Calculated properties

According to PBE, the Mg_Na defect in ZnNaH3 (space group Pm-3m) (1 in 8) has an electronic density of states near the Fermi level (within about 0.4 eV) of 0.038 states/eV per atom.
At the HSE06@PBE level, the (0 1 0) surface of CSi2N4 (space group P21/m) (6.9 Å film) shows a computed bandgap energy of 2.2 eV.
At the PBEsol level, the Zr_Ti defect in TiSb2 (space group I4/mcm) (1 in 8) shows an electronic density of states near the Fermi level (within about 0.4 eV) of 0.422 states/eV per atom.
At the r²SCAN+D3(BJ)-ATM level, the Si_As defect in Al2InP2As (space group P3m1) (1 in 9) (remark: doubtful) shows a total magnetization of the cell of 0.500 μB and a largest on-site spin moment of 0.057 μB.
At the PBEsol level, MnFeSSe (space group R3m) shows an electronic density of states near the Fermi level (within about 0.2 eV) of 0.490 states/eV per atom, an average band velocity magnitude at EF of 3.086 10⁵ m/s, a spin polarization ratio near the Fermi energy of 46.74 % and a largest on-site spin moment of 3.332 μB.
At the PBEsol level, a thin (100)-oriented layer of MoO2 (about 9 Å thick, with S for the outermost O) shows a work function φ of 5.4 eV.
According to LDA, the (11-20) surface of Al2CS (space group R3m) (3.4 Å film) has a work function φ of 4.5 eV.
At the PBE level, InGa3N4 (space group Pmc21) shows an atomic volume of 13 Å^3/atom.
According to PBEsol, the (0 1 0) surface of CuMg2 (space group Fddd) (6.7 Å film) has a surface formation energy of 1.1 J/m².
At the PBEsol level, AuPt (space group P4/mmm) (remark: doubtful) shows an electronic density of states near the Fermi level (within about 0.4 eV) of 0.814 states/eV per atom.
According to PBEsol, GaAlIn6N8 (space group Cm) (remark: doubtful) has a directionally averaged hole effective mass (harmonic mean) of 0.687 m0.
According to r²SCAN, the (0 1 0) surface of Cd2MgC3N6 (space group C2/m) (10.3 Å film) has a surface formation energy of 0.6 J/m².
According to LDA, Co substituting for Cr in FeCr2S4 (space group I41/amd) (1 in 8) (remark: doubtful: it includes the strain energy of another functional's geometry) has a ΔE_sub of 0.5 eV.
At the BLYP level, NbTaLi2O6 (space group R3) (remark: doubtful: it includes the strain energy of another functional's geometry) shows an E_f of -2.8 eV/atom.
According to PBE, the (110) surface of rock-salt InN (space group Fm-3m) (11.7 Å film) has an average nearest-neighbor distance of 2.296 Å, a geometric slab thickness excluding atomic radii of 9.922 Å and a shortest interatomic contact of 2.217 Å.
At the PBEsol level, the (110) surface of LiGaS2 (space group Pna21) (10.1 Å film) shows a computed bandgap energy of 1.8 eV. In the lab, bulk LiGaS2 (orthorhombic Pna21) shows a band gap of 4.15 eV (single crystal, optical absorption).